formula & space group & system & theory & remark & result & experiment \\
\hline
ZrMg3 & Pm-3m & - & DFT (LDA) & - & E$_{f}$ 0.05 eV/atom & - \\
rhombohedral Pb$_{2}$ZrTiO$_{6}$ & R3m & - & PET-OMat-S (machine-learned potential) & doubtful: the cell is unstable against strain in DFT & elastic constant C$_{11}$ 205.7 GPa; elastic constant C$_{12}$ 97.46 GPa; elastic constant C$_{13}$ 58.02 GPa; elastic constant C$_{33}$ 164.7 GPa; elastic constant C$_{44}$ -5.94 GPa & - \\
monoclinic Cd$_{5}$MnSe$_{2}$Te$_{4}$ & Cm & - & DFT (LDA) & - & maximum local spin moment 4.074 μ_B & - \\
F7 K2 Mn2 Rb1 & I4/mmm & biaxial ε$_∥$ = +0.5%, (001) plane & DFT-PBE & not the ground state & lattice parameter a 4.300 Å; c lattice constant 21.82 Å; volumetric mass density 3.346 g/cc; nearest-neighbor distance averaged over all atoms 2.281 Å; minimum distance from K to its nearest neighbors 2.613 Å; longest center-to-vertex distance in the K coordination polyhedron 3.048 Å & - \\
monoclinic ordered ZrSe$_{1.5}$Te$_{0.5}$ & Cm & (100)-plane biaxial strain: +0.5% & DFT (LDA) & - & density of states within about 0.2 eV of the Fermi energy 0.139 states/eV per atom; E(ε) − E(0) 0.420 meV/atom; direction-averaged in-plane stress σ$_{ip}$ (positive for tension) 0.582 GPa & - \\
rhombohedral NiAg & R$\bar{3}$m & - & SevenNet-l3i5 (machine-learned potential) & - & isotropic shear modulus μ (Hill approximation) 43.79 GPa; VRH Young's modulus 118.4 GPa; elastic constant C$_{11}$ 222.7 GPa; elastic constant C$_{12}$ 117.5 GPa; elastic constant C$_{13}$ 80.83 GPa; elastic constant C$_{33}$ 199.6 GPa & - \\
hexagonal Cu$_{3}$Ge & P$\bar{6}$m2 & (0001)-plane biaxial strain: -1.5% & DFT-PBEsol & - & density of states within about 0.2 eV of the Fermi energy 0.286 states/eV per atom; mean carrier speed at the Fermi energy 10.13 10⁵ m/s; direction-averaged in-plane stress σ$_{ip}$ (positive for tension) -3.678 GPa & - \\
BaAl2ZrO6 & P4/mmm & - & DFT (LDA) & doubtful: it includes the strain energy of another functional's geometry & E$_{f}$ -3.38 eV/atom & - \\
trechmannite (AgAsS$_{2}$) & - & (0001)-plane biaxial strain: +1% & PBE+D4 & - & calculated minimum direct energy gap 1.246 eV & unstrained AgAsS2 (phase not stated): smallest direct gap 2.14 eV (293 K, photoconductivity spectral maximum) \\
trigonal TaWS$_{2}$Se$_{2}$ & P3m1 & - & AM05 & doubtful: it includes the strain energy of another functional's geometry & E$_{f}$ -0.79 eV/atom & - \\
zinc-blende ZnSe & F-43m & - & revPBE & - & V/N 25.0 A^3/atom & volume 22.55 Å³/atom (diffraction) \\
orthorhombic ordered PtGe$_{0.5}$Si$_{0.5}$ & Pmc2$_{1}$ & - & DFT (r2SCAN) & - & density of states within about 0.2 eV of the Fermi energy 0.221 states/eV per atom & - \\